As measured, In0.5Al0.5P (alloy, F-43m) has a smallest direct gap of 2.69 eV (film, 5 K). DFT (PBE) gives ordered In0.5Al0.5P (space group No. 115) ((001) in-plane biaxial strain of -1%) a theoretical min. direct gap of 1.597 eV.

r²SCAN+rVV10 gives ordered Si0.6Ge0.4 (space group No. 166) a N(E) within ~0.2 eV of E_F of 0.405 states/eV per atom.